Ge8Pb3Si5 [Pmm2] | PW91 | formation energy 0.18 eV per atom
Cr5Fe3O14 [P31m] | PBE+U | largest spin moment on one atom 3.770 μB
NbO2 [I41/amd], -1.5% biaxial strain in the (110) plane, other dimensions held | r²SCAN | density of states within about 0.2 eV of the Fermi level 0.220 states/eV per atom | energy relative to the unstrained cell 7.555 meV/atom | mean in-plane stress, positive in tension -6.548 GPa
HfO6Sr2Ti [I4/m], +2% equibiaxial strain in (110) | PBEsol | lattice constant c 8.211 Å | density 6.359 g/cm³ | mean distance to the nearest neighbour 2.112 Å | shortest distance from Sr to its first shell of neighbours 2.624 Å | longest distance from Sr to its first shell of neighbours 3.156 Å | strain normal to the (110) plane -1.079 %
GdNi4P2 [P42/mnm] | PBE+U | net magnetic moment 1.02 μB per atom
In2LiNaTe2 [P-3m1], in the unit cell of NaLiAu2Te2 | PBE | density of states within about 0.2 eV of the Fermi level 0.308 states/eV per atom
AlBi2O6Ti [R-3] | PBEsol | volume 11.4 Å³ per atom
h-BN, pressurized to 4.5 GPa | HSE06@PBE | theoretical band gap 4.36 eV [observed: BN (hexagonal, P63/mmc) at ambient pressure: band gap 6.4 eV (approximate)]
O5SnW [I4mm], pressurized to 1.5 GPa | PET-OMAD-S (machine-learned potential) | volume 18.3 Å³ per atom
HfO8Zr3 [R-3m] | LDA | theoretical smallest direct gap 3.624 eV
As5Ga8P3 [R3m] | PBEsol | mean electron effective mass 0.06 electron masses
BiNaTe2 [Fdd2] | LAK (remark: doubtful: it includes the strain energy of another functional's geometry) | energy relative to the P4/mmm structure -118.2 meV/atom
ZrPt2Se6 [P-3m1], -2% uniaxial strain along [1-100] | PBE+D3(BJ) | mean transverse strain 0.655 %
As2Cd2Sr [P-3m1] | PBEsol | theoretical band gap 0.19 eV
AsIS [Pnma], +2% equibiaxial strain in (001) | r2SCAN+D3(BJ) | volume 28.2 Å³ per atom
WRu2Co [P4/mmm] | r²SCAN | elastic Debye temperature 487.9 K
omega-Zr | PBE | density of states within about 0.2 eV of the Fermi level 0.979 states/eV per atom | mean Fermi velocity 3.197 10⁵ m/s
Ru2TaTi [P4/mmm], +3% equibiaxial strain in (100) | LDA | density of states within about 0.2 eV of the Fermi level 0.830 states/eV per atom | energy relative to the unstrained cell 32.48 meV/atom | mean in-plane stress, positive in tension 11.85 GPa
InGaAl2P4 [Amm2] | PBEsol | volume 21.5 Å³ per atom
CrHf3N6Ti2 [Pm] | PBEsol | density of states within about 0.4 eV of the Fermi level 0.395 states/eV per atom | spin polarisation near the Fermi level 0.31 % | largest spin moment on one atom 1.885 μB
HfZrTiN3 [Imm2] | r2SCAN+rVV10 | density of states within about 0.2 eV of the Fermi level 0.385 states/eV per atom
CrS2Ti [P-3m1] | PBE (remark: doubtful) | lattice constant a 3.438 Å | mean distance to the nearest neighbour 2.477 Å
HLiO [P4/nmm], +2% equibiaxial strain in (001) | r²SCAN | hole mass (harmonic mean over directions) 1.851 m_e
Ge2Ru [Cmce] | r²SCAN | volume 16.2 Å³ per atom
AlGaO6Sc2 [R3] | SevenNet-l3i5 (machine-learned potential) | volume 10.6 Å³ per atom
Ni [Fm-3m] | PBE | volume 10.9 Å³ per atom [observed: volume 10.94 Å³/atom (diffraction)]
Ge5Si [P3m1], pressurized to 0.5 GPa | PBEsol | volume 22.3 Å³ per atom
O4ScTi3 [Cmmm] | MACE-MPA-0 (machine-learned potential) (remark: without LO-TO splitting) | highest zone-center phonon frequency 410 cm⁻¹
AlGaNiRu [P4mm], -3% equibiaxial strain in (001) | r²SCAN | theoretical band gap 0.00 eV
Al5InN6 [P3m1], pressurized to 15 GPa | PBEsol | volume 10.5 Å³ per atom
Se5TeZn6 [P3m1] | revPBE | hole mass (harmonic mean over directions) 0.294 m_e
SSeZn2 [P-4m2], uniaxially strained by -1% along [100] | HSE06@PBE | theoretical band gap 2.71 eV